According to DFT (LDA), ordered In0.5Ga0.5P0.75As0.25 [Pmm2] (under uniaxial strain of +2% in the [100] direction) has a hole effective mass (harmonic mean over directions) of 0.106 m_e, a strain energy of 2.971 meV atom⁻¹ and a uniaxial stress σ (positive in tension) of 2.063 GPa.
According to PBE+D3(BJ), ordered Mg0.25Zn0.75O [Cm] (atomic ordering with P3m1 symmetry) has a theoretical band gap of 1.25 eV. As measured, Mg0.25Zn0.75O (alloy, wurtzite, P63mc) has a band gap of 3.8 eV (film, 300 K, optical absorption).
At the MACE-MPA-0 (machine-learned potential) level, Ga2BAs3 [P3m1] (+2% biaxial strain in the (0001) plane) shows a V/N of 21.1 A^3/atom.
According to DFT-PBE, Hf2ZrTiO8 [R3m] (at 6 GPa) has a hole effective mass (harmonic mean over directions) of 0.721 m_e.
At the MACE-MPA-0 (machine-learned potential) level, Sn2SiGeO8 [Pmmm] shows a V/N of 10.8 A^3/atom.
At the DFT (LDA) level, SnGeSi4 [C2221] (remark: doubtful: it includes the strain energy of another functional's geometry) shows an E_form of 0.08 eV per atom.
According to DFT-HSE06, iron(III) tantalate [C2/m] has a magnetization M of 0.83 μ_B/atom.
According to DFT-PBE, ordered Ga0.5Al0.5As [P3m1] (-1.6% biaxial strain parallel to (0001)) has a strain energy of 6.013 meV atom⁻¹ and an average in-plane stress (tensile positive) of -2.603 GPa.
According to DFT-r2SCAN, InGa3Al2P6 [P3m1] has a hole effective mass (harmonic mean over directions) of 0.360 m_e.
According to PBE+D3, ordered ZnSe0.25Te0.75 [P-4m2] has an E_form of -0.49 eV per atom.
At the DFT-r2SCAN level, TiAg [Pm-3m] (with the lattice vectors of MgAg) shows a magnetization M of 0.58 μ_B/atom.
At the DFT-PBEsol level, TiIrCo2Si4 [Pm] shows a shortest Ti–neighbor distance in the first coordination shell of 2.505 Å and a d_max from Ti to its first coordination shell of 2.792 Å.
According to DFT-PBE, Co6Zn5Al2 [P63/mmc] has a magnetization M of 0.00 μ_B/atom.
According to rigid-ion Morse (force field), ordered Sn0.75Ge0.25O2 [Pmmm] (-0.5% biaxial strain parallel to (001)) has a V/N of 11.2 A^3/atom.
According to PBE+D3, lanthanum gallate [Imma] (remark: doubtful) has a hole effective mass (harmonic mean over directions) of 1.482 m_e.
According to PBE+D3(BJ), zirconium trichloride [P63/mcm] (under uniaxial strain of +0.75% in the [1-100] direction) (remark: doubtful) has an electronic density of states near the Fermi level (within about 0.2 eV) of 0.386 states/eV per atom.
At the DFT-r2SCAN level, a nanosheet of ordered W0.5Mo0.5Se0.75S0.25Te (biaxial in-plane strain ε = +1%) shows an average nearest-neighbor distance ⟨dNN⟩ of 2.563 Å, a height difference Δz between the highest and lowest atoms of 3.493 Å, a shortest Te–neighbor distance in the first coordination shell of 2.712 Å and a d_max from Te to its first coordination shell of 2.726 Å.
According to DFT (LDA), Rb2SrPbBr6 [P21/c] has a hole effective mass (harmonic mean over directions) of 0.500 m_e.
According to DFT-PBE, niobium dioxide [I41/a] has a theoretical band gap of 0.25 eV. Experimentally, NbO2 (distorted rutile, body-centred tetragonal, I41/a) has a band gap of 0.85 eV (film, optical absorption).
At the DFT-PBEsol level, Ti3WIrCu5 [Amm2] shows a theoretical band gap of 0.00 eV.
According to rigid-ion Morse (force field), ordered GeZr0.5Ti0.5O4 [P2] (-0.75% biaxial strain parallel to (001)) has a V/N of 11.5 A^3/atom.
At the DFT-PBE level, In2Ga3NAs4 [R3m] shows a V/N of 23.5 A^3/atom.
At the DFT-PBEsol level, ZrTaGe2 [Pmm2] (P = 10 GPa) shows a V/N of 16.6 A^3/atom.
According to revPBE, V2TaMoP4 [P-6m2] (-1% biaxial strain parallel to (0001)) has an electronic density of states near the Fermi level (within about 0.4 eV) of 0.399 states/eV per atom.
At the DFT-PBE level, WAl [P-6m2] (remark: without LO-TO splitting) shows a highest-frequency Γ mode without LO–TO splitting of 365 cm-1.
According to DFT-PBEsol, a nanosheet of HfSeTe (remark: doubtful: it includes the strain energy of another functional's geometry) has an E_form of -1.04 eV per atom.
According to rVV10, lead(II) oxide [P4/nmm] has a V/N of 20.8 A^3/atom. In the lab, it shows a volume of 19.83 Å³/atom (295 K, diffraction).
According to DFT-r2SCAN, ZrTiO4 [P21212] has an E_form of -3.53 eV per atom. When ZrTiO4 (orthorhombic alpha-PbO2 type, disordered, Pbcn) is measured, the formation enthalpy is -2015 kJ/mol (powder, 298 K, oxide-melt solution calorimetry with tabulated oxide enthalpies).
At the HSE06@PBE level, a nanosheet of ordered WSe0.5Te1.5 (uniaxial strain εyy = +3%, y in-plane and ⊥ shortest lattice vector) shows a theoretical band gap of 1.53 eV.
At the DFT-PBE level, YAlN2 [R-3m] shows a hole effective mass (harmonic mean over directions) of 0.445 m_e, a VRH shear modulus G of 87.72 GPa, an aggregate Young's modulus Y (VRH) of 227.4 GPa, a C11 of 329.2 GPa and a C12 of 133.8 GPa.
According to SevenNet-l3i5 (machine-learned potential), LiAgCl2 [R-3m] has a V/N of 19.9 A^3/atom.
At the GFN1-xTB (tight binding) level, ordered W0.75Mo0.25Se2 [P-6m2] (-1% biaxial strain parallel to (0001)) shows a theoretical band gap of 1.12 eV.